DFT results

| compound | symmetry | system | functional | result | experiment |
|---|---|---|---|---|---|
| AgNi₈In₃ | R3m, rhombohedral | - | r2SCAN meta-GGA | volume per atom 13.3 A^3/atom | - |
| N | R3̄c, rhombohedral | under 1 GPa | HSE06+D3 | calculated band-gap energy 9.19 eV | N2 (Pa-3): optical gap 8.5 eV (film, 6 K, VUV absorption) |
| W3S2Se2Te2 | P3m1 | at 1 GPa | TASK | average electron effective mass 0.61 mₑ | - |
| Sr₃Bi₂S₄Te₂ | R3̄m, rhombohedral | - | HLE17 | calculated band-gap energy 1.52 eV | - |
| Sn₂Sb₂O₇ | C2/m, monoclinic | - | r2SCAN meta-GGA | volume per atom 13.6 A^3/atom | - |
| AgReO₄ | I4₁cd, tetragonal | - | DFT (PBEsol) | εs 7.8 | - |
| orthorhombic Bi₂Se₃ | Pnma, orthorhombic | +1.5% shear deformation between [010] and [001] | r2SCAN meta-GGA | mh* (harmonic average over directions) 0.562 mₑ; strain-induced change in total energy 0.449 meV per atom; shearing stress 0.323 GPa | unstrained Bi2Se3 (R-3m): hole mass 0.125 m_e |
| SrCu2GeO4 | P3221 | - | MACE-MPA-0+D3(BJ) (machine-learned potential) | isotropic shear modulus μ (Hill approximation) 34.32 GPa; isotropic Young's modulus in the Voigt–Reuss–Hill (VRH) scheme 89.28 GPa; C11 116.9 GPa; C12 51.35 GPa; C13 54.93 GPa; C33 115.4 GPa | - |